First-principles data

In the lab, TaAgRb2S4 (Fddd) shows a volume of 29.64 Å³/atom (diffraction). At the r2SCAN+rVV10 level, TaAgRb2S4 (space group Fddd) shows an average volume per atom of 29 Å3/atom.
At the r2SCAN+rVV10 level, TiGe2TeF6 (space group P1) shows a crystallographic density D_x of 3.95 g/cm^3, an E_compound − E_competing phases of 90 meV/atom and a crystal binding energy relative to isolated atoms of 4.50 eV/atom.
According to r2SCAN+rVV10, from the optical spectrum, Ga3PtBa (space group I4mm) has a free-carrier plasma frequency ω_p of 5.18 eV.
Experimentally, RuPSe (P21/c) has a density of 7.14 g/cm³ (arsenopyrite type, 298 K, X-ray density). At the r2SCAN level, RuPSe (space group P2_1/c) shows a crystallographic density D_x of 7.04 g/cm^3, an E_compound − E_competing phases of -88 meV/atom and a crystal binding energy relative to isolated atoms of 4.77 eV/atom.
According to r2SCAN+rVV10, Rb6CdBr8F32 (space group P422) has a crystallographic density D_x of 3.61 g/cm^3, an E_compound − E_competing phases of 19 meV/atom and a crystal binding energy relative to isolated atoms of 2.66 eV/atom.
At the r2SCAN level, KGeF3 (space group P2_1/m) shows a K EFG V_zz of 1.28 10²¹ V/m², a field-gradient asymmetry (V_xx − V_yy)/V_zz at the K nucleus of 0.69, a ³⁹K NQR frequency of 1.01 MHz and a ³⁹K quadrupolar coupling constant of 1.87 MHz.
According to r2SCAN+rVV10, PdNaCsP2 (space group Cmcm) has a wavenumber of the lowest optical phonon at the Γ point of 55 1/cm and a maximum zone-center phonon frequency with LO-TO splitting of 509 1/cm.
According to r2SCAN+rVV10, NaRuO4 (space group I41/a) has a crystallographic density D_x of 4.00 g/cm^3 and a crystal binding energy relative to isolated atoms of 4.39 eV/atom.
At the HSE06 level, BiLuI3Br3 (space group R3) shows a theoretical electronic band gap of 4.0 eV.
According to r2SCAN, SrNaSb (space group P-62m) has an average electron effective mass of 0.28 m_e.
According to r2SCAN, OsLi2Si (space group P4/nmm) has a crystallographic density D_x of 7.38 g/cm^3, an E_compound − E_competing phases of -47 meV/atom, a crystal binding energy relative to isolated atoms of 4.29 eV/atom and a DOS at the Fermi level of 0.31 per eV per atom.
At the r2SCAN level, SrMg2MoN4 (space group I-42m) shows a theoretical Kane parameter E_p for the transition across the lowest direct bandgap of 0.94 eV.
At the r2SCAN+rVV10 level, Rb2ZnTe3 (space group C2/m) shows a crystallographic density D_x of 4.50 g/cm^3, an E_compound − E_competing phases of 65 meV/atom and a crystal binding energy relative to isolated atoms of 2.63 eV/atom.
According to r2SCAN, Nb2Ba2O7 (space group Cmc2_1) has a theoretical electronic band gap of 3.3 eV.
According to AMSET without the carriers' screening of phonons (r2SCAN's bands fitted to HSE06's, with spin-orbit coupling), In3AsTe3 (space group R3m) (temperature: 300, bands: hse06, carriers: holes, doping: 19) has a polar optical phonon (POP) fraction of intrinsic hole scattering at room temperature of 75 %, a 1/τ_POP (holes, pure crystal, 300 K) of 53.4 per ps and an AMSET-predicted Seebeck coefficient α at n_h = 10¹⁹ cm⁻³ and T = 300 K of 352 μV K⁻¹.
According to r2SCAN, Ni3Nb2Ge (space group P6_3/mmc) (element: Ni) has an avg. screening shift (Ni 2p3/2) of -0.42 eV.
According to PBEsol, SnGa6Ta2C (space group R-3m) has a crystallographic density D_x of 8.80 g/cm^3 and a DOS at the Fermi level of 0.43 per eV per atom.
According to PBEsol, quasi-harmonic to first order, Pb3CaTe4 (space group Pm-3m) has an average linear thermal expansion coefficient at room temperature (PBEsol) of 16.6 10⁻⁶/K, an average linear thermal expansion coefficient from 300 to 1000 K calculated with PBEsol of 16.8 10⁻⁶/K and a Grüneisen γ (PBEsol, 300 K) of 1.77.
According to HSE06, intrinsic part, bands filled at 300 K, AuLuSi (space group P-6m2) has a spin-Hall conductivity (SHC) at the HSE06 level of 39 ħ/e S/cm and a HSE06 intrinsic SHC for a spin current polarized along its flow direction of 22 ħ/e S/cm.
At the r2SCAN level, NpRh3 (space group Pm-3m) shows a crystallographic density D_x of 13.95 g/cm^3, an E_compound − E_competing phases of -93 meV/atom, a crystal binding energy relative to isolated atoms of 5.73 eV/atom and a DOS at the Fermi level of 1.08 per eV per atom.
In the lab, PtCaGe (Pnma) shows a volume of 19.59 Å³/atom (diffraction). At the r2SCAN level, PtCaGe (space group Pnma) shows an average volume per atom of 20 Å3/atom.
At the HSE06 level, CsHgCO3F (space group P-6) shows a theoretical smallest direct gap of 4.67 eV.
At the HSE06 level, YCr2Se4 (space group C2/m) shows an average volume per atom of 23 Å3/atom.
At the HSE06 level, ZrCdO3 (space group R-3) shows a theoretical electronic band gap of 4.8 eV.
At the PBEsol level, SnZrHf2N (space group Cmcm) shows a constant-volume pressure rise per kelvin at room temperature from DFT-PBEsol of 3.55 MPa/K and an absolute value of the temperature derivative of pressure at constant volume and 300 K, calculated with PBEsol of 3.55 MPa/K.
Measurements on BaTeO3 (phase not stated) find a static permittivity of 10 (ceramic, microwave frequency). According to r2SCAN, BaTeO3 (space group R3m) has a static k value of 19.
At the HSE06 level, ZnSb2 (space group C222_1) shows a theoretical smallest direct gap of 1.57 eV.
According to PBEsol, Rh2Ni2LaSi (space group Cmmm) has a ρ(300 K) for 8 nm × 8 nm wire of 23.1 uOhm cm.
Measurements on TlMg2 (Fe2P type, P-62m) find a density of 6.05 g/cm³ (powder, X-ray density). According to r2SCAN, TlMg2 (space group I4_1/amd) has a crystallographic density D_x of 6.09 g/cm^3, an E_compound − E_competing phases of 26 meV/atom, a crystal binding energy relative to isolated atoms of 1.87 eV/atom and a DOS at the Fermi level of 0.35 per eV per atom.
At the r2SCAN level, AgCsF6 (space group R-3) shows a magnetic moment of 0.0 μ_B/atom.
At the r2SCAN level, RbHClF (space group Pmn2_1) shows a theoretical smallest direct gap of 5.91 eV.
At the HSE06 level, Al2GaInSb4 (space group R3m) shows a theoretical smallest direct gap of 0.77 eV.